DFT results

| compound | symmetry | system | method | remark | result | observed |
|---|---|---|---|---|---|---|
| ZrRuN2 | R-3m, #166 | - | PW91 | - | ΔE_f -1.01 eV atom⁻¹ | - |
| ordered In1.5Ga0.5O3 | R3, #146 | - | MACE-MPA-0+D3(BJ) (machine-learned potential) | - | cell volume per atom 12.1 Å3/atom | - |
| PbSiCSn | Pmm2, #25 | ε = +2% along [010], all other strain components zero | rev-vdW-DF2 | doubtful | strain energy 2.303 meV/atom | - |
| Y2PbSnO6 | R-3 | - | MACE-MPA-0 (machine-learned potential) | - | cell volume per atom 16.0 Å3/atom | - |
| ZnSnAsSb | R3m, #160 | ε_[1-100] = +1%, uniaxial | DFT-PBEsol | - | average transverse strain -0.261 % | - |
| In2GaAlS6 | P-6m2, #187 | under 0.5 GPa | DFT-r2SCAN | - | unit-cell parameter a 3.946 Å; c-axis length 15.41 Å; theoretical density 4.144 g/cm3; mean distance to the closest neighbouring atom 2.437 Å; shortest Al–neighbor distance in the first coordination shell 2.278 Å; d_max from Al to its first coordination shell 2.455 Å | - |
| Al3PAs2 | Cmc2_1, #36 | ε_[010] = +1.5%, uniaxial | RPBE | - | m_e* 0.32 m_e | - |
| ZnSe (zinc selenide) | P6_3/mmc, #194 | - | r2SCAN+D3(BJ) | doubtful | density of states N(E) averaged over approximately E_F ± 0.2 eV 0.033 states/eV per atom | - |
| ZrTaSi2 | P4/mmm, #123 | - | r2SCAN+rVV10 | - | cell volume per atom 18.0 Å3/atom | - |
| pre-perovskite lead titanate | - | (001)-plane biaxial strain: -1.5% | PET-OMat-S (machine-learned potential) | - | cell volume per atom 15.0 Å3/atom | unstrained PbTiO3 (I4/m): volume = 14.65 Å³/atom (293 K, diffraction) |
| TiTa2NbCo8 | P3m1, #156 | - | vdW-DF-C09 | - | density of states N(E) averaged over approximately E_F ± 0.4 eV 1.435 states/eV per atom; spin polarization P close to the Fermi level -2.49 %; maximum local spin moment 0.175 Bohr magnetons | - |
| Zn2SnGeN4 | Pc | -1.5% biaxial strain in the (010) plane | PET-OMat-S (machine-learned potential) | - | strain energy 5.153 meV/atom; avg. in-plane stress (+ = tension) -4.289 GPa | - |